DFT results

Crystal & Space group & System & Theory & Result & expt. \\
\hline
CaZnC$_2$O$_6$ & R$\bar{3}$, rhombohedral & - & PET-OMAD-S (machine-learned potential) & shear modulus (Hill average) 38.03 GPa; Young's modulus (Hill average) 100.9 GPa; elastic constant C11 188.4 GPa; elastic constant C12 86.40 GPa; elastic constant C13 66.15 GPa; elastic constant C33 107.5 GPa & - \\
ScAlN$_2$ & R$\bar{3}$m, rhombohedral & - & PBEsol & shear modulus (Hill average) 160.5 GPa; Young's modulus (Hill average) 391.5 GPa; elastic constant C11 476.3 GPa; elastic constant C12 127.1 GPa; elastic constant C13 94.69 GPa & - \\
Y$_3$CuAu$_2$ & P$\bar{3}$m1, trigonal & - & PET-OMAD-S (machine-learned potential) & shear modulus (Hill average) 32.75 GPa; Young's modulus (Hill average) 87.01 GPa; highest zone-centre vibration of the computed cell 147.6 cm⁻¹; energy of mixing from YCu and YAu in the Pm-3m structure 2.110 meV/atom; Poisson's ratio (Hill average) 0.328; longitudinal speed of sound in a polycrystal 3.723 km/s & - \\
c-boron nitride & - & - & rev-vdW-DF2 & shear modulus (Hill average) 383.5 GPa; Young's modulus (Hill average) 858.1 GPa; elastic constant C11 781.6 GPa; elastic constant C12 172.0 GPa; elastic constant C44 447.1 GPa & shear modulus 409 GPa (cubic, isotropic average), Young's modulus 909 GPa (cubic (c-BN)), C11 820 GPa (cubic, 298 K), C12 190 GPa, C44 480 GPa \\
Mg3STe2 & I-4m2 & - & PBEsol & shear modulus (Hill average) 12.70 GPa; Young's modulus (Hill average) 34.59 GPa; elastic constant C11 65.77 GPa; elastic constant C12 27.99 GPa; elastic constant C13 37.16 GPa & - \\
GaAlN$_2$ & R$\bar{3}$m, rhombohedral & - & PBEsol & shear modulus (Hill average) 177.5 GPa; Young's modulus (Hill average) 429.9 GPa; elastic constant C11 544.5 GPa; elastic constant C12 122.9 GPa; elastic constant C13 77.49 GPa & - \\
CdBeSSe & P3m1, trigonal & - & MACE-MPA-0+D3(BJ) (machine-learned potential) & shear modulus (Hill average) 24.95 GPa; Young's modulus (Hill average) 66.51 GPa; elastic constant C11 95.18 GPa; elastic constant C12 48.71 GPa; elastic constant C13 41.02 GPa; elastic constant C33 155.6 GPa & - \\
chalcopyrite LiGaTe2 & I-42d & - & PET-OMAD-S (machine-learned potential) & shear modulus (Hill average) 11.51 GPa; Young's modulus (Hill average) 30.35 GPa; elastic constant C11 36.96 GPa; elastic constant C12 19.08 GPa; elastic constant C13 25.20 GPa; elastic constant C33 40.11 GPa & - \\
zircon lutetium orthovanadate & - & - & PBEsol & shear modulus (Hill average) 54.87 GPa; Young's modulus (Hill average) 146.4 GPa; elastic constant C11 268.3 GPa; elastic constant C12 56.06 GPa; elastic constant C13 92.76 GPa & - \\
zinc oxide & F$\bar{4}$3m, cubic & uniaxially strained by -1% along [001] & PBEsol & shear modulus (Hill average) 38.68 GPa; Young's modulus (Hill average) 106.7 GPa; energy relative to the unstrained cell 0.266 meV/atom; Poisson's ratio (Hill average) 0.380; longitudinal speed of sound in a polycrystal 5.892 km/s & unstrained ZnO (P63mc): shear modulus 45.6 GPa (polycrystal, 298 K), Young's modulus 127 GPa; unstrained ZnO (wurtzite, P63mc): Poisson's ratio 0.35 (single crystal, average computed from measured stiffnesses); unstrained ZnO (zincite, P63mc): longitudinal speed of sound 6.4 km/s \\
TaWMo$_2$ & Fm$\bar{3}$m, cubic & - & EAM (force field) & shear modulus (Hill average) 112.1 GPa; Young's modulus (Hill average) 293.0 GPa; elastic constant C11 396.6 GPa; elastic constant C12 182.3 GPa; elastic constant C44 115.5 GPa; Poisson's ratio (Hill average) 0.307 & - \\
alpha-LiAlO2 & R-3m & - & PBEsol & shear modulus (Hill average) 109.5 GPa; Young's modulus (Hill average) 263.9 GPa; elastic constant C11 414.8 GPa; elastic constant C12 88.65 GPa; elastic constant C13 32.00 GPa & - \\
Zn$_3$CdTe$_4$ & P$\bar{4}$3m, cubic & - & PBEsol & shear modulus (Hill average) 20.36 GPa; Young's modulus (Hill average) 53.46 GPa; highest zone-centre vibration of the computed cell 175.0 cm⁻¹; energy of mixing from CdTe and ZnTe in the F-43m structure 9.977 meV/atom; Poisson's ratio (Hill average) 0.313; longitudinal speed of sound in a polycrystal 3.600 km/s & - \\
MgZnO2 & R3m & +0.75% biaxial strain in the (0001) plane & PBEsol & shear modulus (Hill average) 42.86 GPa; Young's modulus (Hill average) 115.6 GPa; elastic constant C11 209.2 GPa; elastic constant C12 99.45 GPa; elastic constant C13 79.85 GPa & - \\
TiWTaAl & F$\bar{4}$3m, cubic & - & r²SCAN & shear modulus (Hill average) 62.36 GPa; Young's modulus (Hill average) 168.4 GPa; elastic constant C11 232.0 GPa; elastic constant C12 165.8 GPa; elastic constant C44 95.16 GPa; Poisson's ratio (Hill average) 0.351 & - \\
CsCl-type RuGa & - & in the RuAl lattice & PET-OMAD-S (machine-learned potential) & shear modulus (Hill average) 94.39 GPa; Young's modulus (Hill average) 247.9 GPa; elastic constant C11 314.9 GPa; elastic constant C12 174.1 GPa; elastic constant C44 114.9 GPa; Poisson's ratio (Hill average) 0.313 & - \\
zinc-blende gallium arsenide & - & -2% biaxial strain parallel to (001) & PBEsol & shear modulus (Hill average) 43.47 GPa; Young's modulus (Hill average) 109.7 GPa; energy relative to the unstrained cell 7.328 meV/atom; Poisson's ratio (Hill average) 0.262; longitudinal speed of sound in a polycrystal 4.993 km/s & unstrained GaAs (F-43m): shear modulus 46.6 GPa, Poisson's ratio 0.24, longitudinal speed of sound 5.2 km/s (293 K); unstrained GaAs (zincblende, F-43m): Young's modulus 120 GPa \\
2H-silver gallium oxide & - & - & PET-OMAD-S (machine-learned potential) & shear modulus (Hill average) 45.59 GPa; Young's modulus (Hill average) 124.0 GPa; elastic constant C11 232.7 GPa; elastic constant C12 84.99 GPa; elastic constant C13 77.98 GPa; elastic constant C33 418.6 GPa & - \\
zinc-blende beryllium selenide & F$\bar{4}$3m, cubic & pressurized to 8 GPa & LDA & shear modulus (Hill average) 61.61 GPa; Young's modulus (Hill average) 156.5 GPa; elastic constant C11 170.0 GPa; elastic constant C12 85.42 GPa; elastic constant C44 79.30 GPa & - \\
half-Heusler HfNiSi & - & - & PET-OMAD-S (machine-learned potential) & shear modulus (Hill average) 83.21 GPa; Young's modulus (Hill average) 212.2 GPa; elastic constant C11 277.2 GPa; elastic constant C12 97.27 GPa; elastic constant C44 78.97 GPa; Poisson's ratio (Hill average) 0.275 & - \\
Y2InN3 & P-3m1 & - & PET-OMat-S (machine-learned potential) & shear modulus (Hill average) 85.17 GPa; Young's modulus (Hill average) 215.3 GPa; elastic constant C11 293.8 GPa; elastic constant C12 94.09 GPa; elastic constant C13 77.87 GPa; elastic constant C33 280.6 GPa & - \\
VNbCP & R3m & - & MACE-MPA-0 (machine-learned potential) & shear modulus (Hill average) 75.81 GPa; Young's modulus (Hill average) 199.9 GPa; elastic constant C11 321.4 GPa; elastic constant C12 114.2 GPa; elastic constant C13 137.1 GPa; elastic constant C33 243.0 GPa & - \\
LaYCu$_2$O$_4$ & P2/m, monoclinic & - & MACE-MPA-0 (machine-learned potential) & shear modulus (Hill average) 35.58 GPa; Young's modulus (Hill average) 96.32 GPa; highest zone-centre vibration of the computed cell 626.9 cm⁻¹; Poisson's ratio (Hill average) 0.353; longitudinal speed of sound in a polycrystal 5.559 km/s; transverse speed of sound in a polycrystal 2.646 km/s & - \\
MgAuSb & F$\bar{4}$3m, cubic & - & PET-OMAD-S (machine-learned potential) & shear modulus (Hill average) 22.81 GPa; Young's modulus (Hill average) 61.76 GPa; elastic constant C11 91.45 GPa; elastic constant C12 59.99 GPa; elastic constant C44 29.25 GPa; highest zone-centre vibration of the computed cell 209.2 cm⁻¹ & - \\
Al$_3$GaP$_4$ & P$\bar{4}$3m, cubic & - & PBEsol & shear modulus (Hill average) 47.48 GPa; Young's modulus (Hill average) 120.4 GPa; highest zone-centre vibration of the computed cell 433.6 cm⁻¹; energy of mixing from GaP and AlP in the F-43m structure 3.088 meV/atom; Poisson's ratio (Hill average) 0.268; Vickers hardness (empirical estimate) 7.169 GPa & - \\
rock-salt CsH & Fm-3m & - & revTPSS & shear modulus (Hill average) 7.07 GPa; Young's modulus (Hill average) 18.21 GPa; elastic constant C11 27.99 GPa; elastic constant C12 7.53 GPa; elastic constant C44 5.50 GPa & - \\
L12-ordered CuAu$_3$ & - & in the LiAu$_3$ lattice & PET-OMAD-S (machine-learned potential) & shear modulus (Hill average) 32.63 GPa; Young's modulus (Hill average) 91.25 GPa; elastic constant C11 181.2 GPa; elastic constant C12 133.2 GPa; elastic constant C44 40.07 GPa; Poisson's ratio (Hill average) 0.398 & - \\
MgCNi3 & Pm-3m & - & PET-OMAD-S (machine-learned potential) & shear modulus (Hill average) 74.23 GPa; Young's modulus (Hill average) 196.3 GPa; elastic constant C11 352.4 GPa; elastic constant C12 99.49 GPa; elastic constant C44 51.19 GPa; Poisson's ratio (Hill average) 0.322 & - \\
geikielite (MgTiO3) & R-3 & - & PBEsol & shear modulus (Hill average) 89.96 GPa; Young's modulus (Hill average) 230.5 GPa; elastic constant C11 331.4 GPa; elastic constant C12 144.7 GPa; elastic constant C13 93.52 GPa & - \\
Y2ScInN4 & R-3m & - & PET-OMat-S (machine-learned potential) & shear modulus (Hill average) 96.53 GPa; Young's modulus (Hill average) 242.0 GPa; elastic constant C11 315.4 GPa; elastic constant C12 98.29 GPa; elastic constant C13 83.10 GPa; elastic constant C33 311.7 GPa & - \\
InGaN$_2$ & R$\bar{3}$m, rhombohedral & - & PBEsol & shear modulus (Hill average) 91.79 GPa; Young's modulus (Hill average) 238.7 GPa; elastic constant C11 327.0 GPa; elastic constant C12 169.2 GPa; elastic constant C13 96.71 GPa & - \\
cubic tin telluride & - & - & LDA & shear modulus (Hill average) 32.60 GPa; Young's modulus (Hill average) 80.53 GPa; elastic constant C11 146.3 GPa; elastic constant C12 2.88 GPa; elastic constant C44 18.00 GPa; Poisson's ratio (Hill average) 0.235 & shear modulus 20.8 GPa (isotropic average of measured elastic constants), Young's modulus 51.2 GPa (ultrasonic pulse echo), C11 109.3 GPa (cubic, 293 K), C12 2.1 GPa (298 K), C44 11.72 GPa (298 K), Poisson's ratio 0.267 (isotropic average of measured elastic constants) \\